conversion of surface-bound cyclo[CCHCH(O)CHCHCH] to cyclo[CCCH(O)CHCHCH] by O adatoms, with OH* as co-product, on Ru(10-15) by RPBE//rev-vdW-DF2 (remark: not checked against measurements) => ΔE$_{rxn}$ (species adsorbed separately) -0.02 eV
silicon (100) (clean p(2×2) buckled-dimer starting surface, added fluorine coverage 13.5 nm⁻²), one impact of a neutral 25 eV Ar atom, incident along the normal, aimed at a point 0.1 Å from the middle of the widest gap between the top atoms, on a line that passes 1.44 Å from F 0.5 Å below the top and 0.89 Å from Si 3.5 Å below the top, slab at 0 K, depths below the host's highest atom, negative above it by r²SCAN molecular dynamics (remark: one trajectory, not a mean) => r(projectile–nearest atom) at t = 1.2 fs 3.25 Å, r(projectile–nearest atom) at t = 7.1 fs 2.89 Å, r(projectile–nearest atom) at t = 13 fs 2.65 Å, r(projectile–nearest atom) at t = 19 fs 2.15 Å, r(projectile–nearest atom) at t = 25.2 fs 1.85 Å, r(projectile–nearest atom) at t = 31.9 fs 1.96 Å
bare W(110), reaction [S]* + HfCp2Me2 → Me* + [S]Hf(C5H5)2Me* (HfCp2Me2 = bis(cyclopentadienyl)dimethylhafnium) at a full inhibitor layer of butanethiol (bound by BuSH → C4H9* + S* + ½ H2; 2.7 per nm²), 1.48 nm² cell by r²SCAN+rVV10 (remark: not checked against measurements) => adsorbed-product state energy with respect to the isolated reactants 0.80 eV
amorphous HfO$_{2}$ with 6.7 OH/nm², reaction O-[C3H9Si]* + Hf(MeCp)2Me2 → O-Hf(MeCp)2Me* + [C3H9Si]Me (Hf(MeCp)2Me2 = dimethylbis(methylcyclopentadienyl)hafnium) at a full inhibitor layer of (dimethylamino)trimethylsilane (bound by SiMe3(NMe2) + H* → SiC3H9* + C2H7N; 2.5 per nm²), less one molecule per cell,, 1.19 nm² slab cell, gas phase at 10 Pa by transition-state theory on r²SCAN+rVV10 (remark: not checked against measurements; a higher saddle may lie on the way; an unconfirmed saddle; one patch of a glass that a learned potential made; with estimated vibrations) => log10(A / s⁻¹) for the reaction from the adsorbed state at 250 °C 11.6, log10 k$_{fwd}$ (k$_{fwd}$ in s⁻¹, adsorbed reactant) at 250 °C -20.7
Ru(C6H6) adsorbed on Ru/Si-terminated CsCl-type RuSi(110) by rev-vdW-DF2 (remark: this method missed its lab check) => formation energy w.r.t. Ru(s) + CH$_{4}$(g) + H$_{2}$(g) 5.83 eV
Mg-Ge co-doped wurtzite GaN with 16.7% Mg and 16.7% Ge on the cation sites, fully relaxed, single Ga$_{32}$Mg$_{8}$Ge$_{8}$N$_{48}$ SQS by r²SCAN+rVV10 => (Z*$_{11}$ + Z*$_{22}$)/2 of Ga, mean, with axis 3 along c 2.64 e, mean Z*$_{zz}$ of Ga (z ∥ c) 2.76 e, (Z*$_{11}$ + Z*$_{22}$)/2 of Mg, mean, with axis 3 along c 1.86 e, mean Z*$_{zz}$ of Mg (z ∥ c) 2.00 e, (Z*$_{11}$ + Z*$_{22}$)/2 of Ge, mean, with axis 3 along c 3.10 e, mean Z*$_{zz}$ of Ge (z ∥ c) 3.22 e
beta-Ga$_{2}$O$_{3}$, point defect Mg$_{Ga}$, charge +1, spin 1, on the Ga site with 6 O at a mean 2.00 Å, about C1 symmetry, nucleus: Ga with 4 O at 1.81 to 1.90 Å, 3.34 Å from the atom with the most spin by hybrid DFT (HSE06) (remark: the sign means little, as η is near 1) => e²qQ/h for ⁶⁹Ga -28.2 MHz, asymmetry parameter η 1
c-BN, point defect Cu$_{i}$, in the q = -1 charge state by DFT-PBEsol (remark: from a small supercell, whose images affect the defect strongly) => Cu–N distance (4th nearest N atom) 1.95 Å, k$_{stretch}$(Cu–N) for the 4th nearest N 6.6 eV/Å²
cubic Al3 Sc1 [#221], point defect S$_{i}$, p(H$_{2}$S) = p(H$_{2}$) = 1 bar, assuming no compound formation by PBEsol on rescaled r²SCAN geometries (remark: not checked against measurements) => log₁₀ c$_{eq}$ (dissolved S atoms per host atom, T = 100 °C) -31.2, log₁₀ c$_{eq}$ (dissolved S atoms per host atom, T = 400 °C) -18.1, log₁₀ c$_{eq}$ (dissolved S atoms per host atom, T = 800 °C) -11.9
surface reaction cyclo[CH$_{2}$CH$_{2}$CH$_{2}$CH$_{2}$CH$_{2}$CH$_{2}$CH$_{2}$CH](ads) → cyclo[CH$_{2}$CH$_{2}$CH$_{2}$CH$_{2}$CH$_{2}$CH$_{2}$CHCH](ads) + H(ads) on Cu(111) by rev-vdW-DF2 (remark: not checked against measurements) => ΔE$_{rxn}$ (species adsorbed separately) -0.24 eV
elementary step Ta(NH)Cl$_{2}$* → TaNCl$_{2}$* + H* on the N-terminated (10-11) surface of ε-phase TaN by RPBE//rev-vdW-DF2 (remark: the barrier may be far too high, as the path may not begin at the reactant's lowest pose) => energy barrier for the surface reaction from the adsorbed initial state 1.17 eV
the aqueous equilibrium [Ru(HO2)(OH)3(H2O)2] + H2O2 ⇌ [Ru(HO2)2(OH)2(H2O)2] + H2O, ligand, in any protonation state: peroxide by ωB97M-V/SMD//B3LYP-D4 with 12 explicit outer waters (remark: not checked against measurements, and ωB97M-V/SMD's mean absolute error on binding constants is 1.8 log units) => log10 equilibrium constant (25 °C) 5.8, standard reaction free energy ΔG° at 25 °C -33.0 kJ mol⁻¹
a 6-atom Co cluster on TiN(111), with a full layer of F in the places of the next N by r²SCAN+rVV10 (remark: an idealized termination; this method missed its lab check; reactions weren't searched for, so a lower one may exist) => energy of the surface-bond-breaking configuration relative to the lowest-energy intact configuration -0.99 eV
H interstitial defect in amorphous InGaZnO$_{4}$, cooling rate = 270 K/ps, charge -1, hydroxyl O bonded to Ga at 1.96 and 1.99 Å, next O at 1.72 Å from H by DFT (r2SCAN) (remark: a learned potential made the glass; this method's wavenumbers just missed their lab check) => harmonic O-H stretching frequency 3364 1/cm, d_O-H 0.982 Å, QTAIM charge of H 0.62 e
a-SiC:H (42 at.% H, Si$_{40}$C$_{44}$H$_{60}$), reaction Si-Si + NH3 → Si-NH2 + H-Si of one molecule with one Si-Si bond, single representative site, bond length 2.33 Å, nearest neighbors 1 H, 1 C and 2 Si for the attacked Si and 3 C and 1 Si for the leaving Si, whose other bonds lie at 99°, 103° and 114° to the breaking bond by transition-state theory on r²SCAN+rVV10 (remark: not checked against measurements; the glass is a bond-switching model; other bonds change too; may be several orders of magnitude too high; no tunnelling or back reaction) => log10 of the rate constant in s⁻¹ from the pre-reaction complex at 25 °C -15.3, log₁₀ k$_{eff}$ (effective rate per bond in s⁻¹, equilibrium with 1 bar gas, 25 °C) -40.7
hydroxylated monoclinic-phase ZrO$_{2}$ (-111), bridging OH site density 4.5 per nm², reaction O-H* + GaMe3 → O-GaMe2* + CH4 (first ligand exchange), 1.33 nm² slab cell by r²SCAN+rVV10 => zero-point energy correction to the activation energy from the adsorbed state -0.10 eV, ΔZPE of the transition state relative to the separated reactants -0.03 eV, ΔZPE_ads before reaction 0.07 eV, zero-point energy correction to the reaction energy from the separated reactants to the separated products 0.04 eV
cubic Ag2 In1 La1 [#225] by DFT (r2SCAN) (remark: the lattice has imaginary phonons at 295 K in one or more functionals) => a-axis length 7.203 Å [experimental value: a = 7.156 Å (diffraction)]
wurtzite GaN [#186], point defect Na$_{i}$ by HSE06 + a hydrogenic model with r²SCAN's band mass (remark: a lower state may be missing; the host's gap may be too narrow; this method missed its lab check) => trap level E$_{t}$ − E$_{v}$ (0/+1) 3.19 eV, donor ionization energy (0/+1) 0.03 eV
α-cristobalite SiO2(101) with 2.4 OSiMe3 and 2.4 OH per nm², surface C atom (bonded to 3 H, and to Cl of the adsorbate; 0.4 Å below the adsorbate-free surface's top heavy atom) beside reacted ClF3 (split into CH3Cl (with CH3 from the slab, with no bond to the surface), CH3F (with CH3 from the slab, with no bond to the surface) and 2 × F (on Si)), coverage 0.61 per nm² by r²SCAN+rVV10 (remark: one of several forms of this termination; other products may be lower) => r(C-H) 1.09 Å, bond length between surface C and adsorbate Cl 1.79 Å
adsorbed Si$_{2}$H$_{6}$ on the Si-terminated (111) surface of C54-phase TiSi$_{2}$ at a preadsorbed Si coverage of 8.8 atoms nm⁻², simulation cell of 1.36 nm² in the surface plane by optB88-vdW//rev-vdW-DF2 (remark: the same calculation in rev-vdW-DF2 missed its lab check on clean surfaces; an adsorbed state may be short-lived; it binds differently on the clean surface) => change in E$_{ads}$ with respect to the pristine surface (positive = less strongly bound) 0.07 eV
oxygen interstitial defect in a-In-Zn-O, In/Zn = 1/2, defect charge -1, one O–Zn bond (1.87 Å) and two O–In bonds (2.11, 2.27 Å) by DFT (r2SCAN) (remark: a learned potential made the glass; a lower form of another sort isn't counted) => Bader charge of that O -1.03 e
wurtzite AlN doped with Zr (6.25% of cation sites), charge-compensated by cation vacancies (2.08% of cation sites), (0001) layer biaxially strained by -2%, one Al$_{44}$Zr$_{3}$N$_{48}$ quasirandom cell, no configurational averaging by DFT (r2SCAN) (remark: the same calculation in r2SCAN+rVV10 missed its lab check) => ordinary component of the high-frequency dielectric tensor, E ⊥ c 4.40, high-frequency relative permittivity ε$_{∞}$ along c 4.65
gaseous V(O)Me2, name: dimethyloxovanadium by ωB97M-V//ωB97X-D3(BJ) (remark: not checked against measurements) => vertical ionisation energy (VIE) 8.55 eV, ionization energy (adiabatic) 8.16 eV, electron affinity at the fixed neutral geometry 0.91 eV, EA_adiab 1.67 eV, VDE (anion) 2.01 eV
the gas-phase dissociation ZnH → Zn + H by ωB97M-V//ωB97X-D3(BJ) (remark: not checked against measurements) => BDE at 0 K 0.90 eV